Computed values

* tetragonal Fe2B (I4/mcm): r2SCAN DOS near E$_{F}$ (about ±0.4 eV) 0.467 states/eV per atom, spin polarisation near the Fermi level -46.13 %, largest on-site spin moment 2.445 μB [experiment: ordered moment = 1.9 μB (tetragonal CuAl2-type, for Fe)]
* YbPdBi (F$\bar{4}$3m, #216), (110) face, 9.4 Å thick film: BLYP DOS near E$_{F}$ (about ±0.2 eV) 0.797 states/eV per atom
* Al$_{3}$P$_{2}$As (Pm, #6), neutral phosphorus antisite on the aluminum site (P$_{Al}$) (site 3 of 6), 48 atoms per supercell: DD-RSH-CAM calculated largest spacing between adjacent energy levels near the Fermi level 0.875 eV, calculated HOMO-LUMO gap 0.866 eV
* SrLaO (P$\bar{1}$, #2), neutral lanthanum vacancy (V$_{La}$) (site 1 of 2), 36-atom supercell, referenced to the pure elements: PET-OMAD-S (machine-learned potential) (remark: doubtful: it relaxed to a cell whose proportions differ from the given one's by over 8%) formation enthalpy 2.9 eV
* Fe$_{3}$Co$_{4}$ (I4/mmm, #139), neutral cobalt antisite on the iron site (Co$_{Fe}$) (site 1 of 2), Fe-rich environment, 35 atoms per supercell: r²SCAN+rVV10 (remark: doubtful: it includes the strain energy of another functional's geometry) formation enthalpy 1.0 eV
* Fe$_{2}$Co$_{2}$Al (R$\bar{3}$m, #166), (10$\bar{1}$1) face, 9.9 Å thick film: EAM (force field) surface energy per unit area 2.1 J/m^2
* MoRu$_{4}$Al$_{3}$ (I4/mmm, #139), (100) face, 6.4 Å thick film: PBEsol DOS near E$_{F}$ (about ±0.2 eV) 0.962 states/eV per atom
* BaTiO$_{3}$ (Pm, #6), neutral oxygen vacancy (V$_{O}$) (next to 1 Ti), 30-atom supercell, referenced to the pure elements: PBEsol (remark: doubtful: the cell, or its vacuum, may be too small for this result) formation enthalpy 5.2 eV